Computed values

r2SCAN+rVV10 run on LiPbLaCl6 (P3) finished: formation enthalpy = -2.21 eV/atom
r2SCAN+rVV10 run on Zn2I3Cl (P222_1) finished: density = 4.51 g cm⁻³, cohesive energy per atom = 2.23 eV/atom
r2SCAN+rVV10 run on KSbS2 (P2_1/c) finished: density = 3.14 g cm⁻³, cohesive energy per atom = 3.31 eV/atom [measured: KSbS2 (C2/c): density 3.19 g/cm³ (direct density measurement)]
Boltzmann equation in PET-MAD, on a structure that the potential relaxed and DFT didn't run on 3R-LaCuO2, temperature: 300 finished: coherence fraction κ_C/κ_L at room temperature (MLIP, BTE) = 1 %, four-phonon scattering fraction for heat-carrying phonons at room temperature (BTE, MLIP) = 20 %, phonon MFP at 50% of cumulative κ_L at room temperature from the Boltzmann transport equation with an MLIP = 176.7 nm
r2SCAN with independent particles and HSE06's gap, at 589 nm run on AcTeBr (Pmmn) finished: birefringence at 589 nm (if below the direct band gap) = 0.342, real part of the refractive index at 589 nm (provided the direct gap exceeds the photon energy) = 2.34
r2SCAN meta-GGA run on cubic perovskite RbHgF3 (Pm-3m) finished: density = 6.09 g cm⁻³, formation energy with respect to competing phases = 11 meV per atom, cohesive energy per atom = 2.93 eV/atom
DFT (PBEsol) run on Re2AlSi2 (I4/mmm) finished: ω_ln = 19.6 meV, λ_L (clean limit) = 54 nm, superconducting coherence length in the clean limit = 418 nm, superconducting gap anisotropy on the Fermi surface = 76 %, electron–phonon coupling constant times mean square phonon energy = 296 meV²
r2SCAN meta-GGA run on Ta5Mo2Re (P4/mmm) finished: density = 15.82 g cm⁻³, cohesive energy per atom = 7.59 eV/atom, electronic density of states at the Fermi level N(E_F) = 0.56 per eV per atom
r2SCAN, of the electrons alone, at long wavelengths run on Cs3Sc3Hf2S10 (Cm) finished: optical anisotropy Δn = 0.454, refractive index (RI) = 2.257
DFT (PBEsol) run on La3Y2C (P6_3/mmc) finished: formation enthalpy = -0.14 eV/atom
DFT (PBEsol) run on Ti2W4Tc (I4/mmm) finished: magnetic moment per atom = 0.00 μB per atom
DFT (PBEsol) run on ZrZnGa2 (P4/mmm) finished: electron–phonon coupling constant times mean square phonon energy = 94 meV², ω_ln = 18.3 meV
r2SCAN meta-GGA run on CaPb2TeO6 (P2_1/c) finished: r2SCAN electronic dielectric constant = 4.90
Boltzmann equation in PET-MAD (on a structure that the potential relaxed and DFT didn't) run on MgPtO3 (R-3), temperature: 300, grain: 20 finished: phonon MFP at 50% of cumulative κ_L at room temperature from the Boltzmann transport equation with an MLIP = 62.6 nm, average lattice thermal conductivity at room temperature for a grain size of 20 nm (BTE, machine-learning potential) = 5.4 W m-1 K-1
r2SCAN meta-GGA run on witherite (barium carbonate) finished: atomic volume = 15.3 Å^3/atom [measured: volume 15.23 Å³/atom (diffraction)]
AMSET (r2SCAN's bands fitted to HSE06's, with spin-orbit coupling) run on sp-beryllium phosphorus nitride, temperature: 300, bands: hse06, carriers: electrons, doping: 19 finished: fraction of electron scattering due to polar phonons in the pure crystal at room temperature = 79 %, 1/τ_POP (electrons, pure crystal, 300 K) = 2.4 per ps, σ (AMSET, n_e = 10¹⁹ cm⁻³, T = 300 K) = 321 S/cm, Seebeck coefficient calculated with AMSET at room temperature and an electron concentration of 10¹⁹ cm⁻³ = -291 uV/K
r2SCAN+rVV10 run on Na3TlF6 (R3), gap: HSE06, wavelength: 589, thickness: 500 finished: theoretical Kane parameter E_p for the transition across the lowest direct bandgap = 0.05 eV
r2SCAN meta-GGA run on LuPtSn (F-43m) finished: r2SCAN electron-phonon resistivity at room temperature in the lowest-resistivity direction = 32.46 μΩ cm, resistivity ratio of the least conductive to the most conductive direction at the r2SCAN level = 1, phonon contribution to the resistivity at 77 K (Ziman formula, r2SCAN meta-GGA) = 6.40 μΩ cm, temperature coefficient of the phonon-limited resistivity at room temperature in r2SCAN = 0.35 % per K, Drude transport lifetime τ_tr at room temperature = 7.6 fs, Drude plasma frequency calculated with r2SCAN = 4.47 eV
r2SCAN meta-GGA run on Ca2CdP2 (Cmc21) finished: density = 3.56 g cm⁻³, formation energy with respect to competing phases = -51 meV per atom, cohesive energy per atom = 3.49 eV/atom
r2SCAN meta-GGA run on Pt3Hg2Pb (P6/mmm) finished: formation energy with respect to competing phases = -21 meV per atom
r2SCAN, of the electrons alone, at long wavelengths run on Na2Ni3S4 (Fddd) finished: refractive index (RI) = 2.842, optical anisotropy Δn = 0.457
DFT (PBE) run on BaAcIn6 (Fm-3m) finished: density = 7.10 g cm⁻³, formation energy with respect to competing phases = 95 meV per atom, cohesive energy per atom = 2.76 eV/atom, electronic density of states at the Fermi level N(E_F) = 0.61 per eV per atom
r2SCAN+rVV10 run on Ti2Sn (P6_3/mmc) finished: density = 6.59 g cm⁻³, formation energy with respect to competing phases = 13 meV per atom, cohesive energy per atom = 4.84 eV/atom, electronic density of states at the Fermi level N(E_F) = 0.28 per eV per atom
r2SCAN meta-GGA run on BaMg (Pm-3m) finished: atomic volume = 42.0 Å^3/atom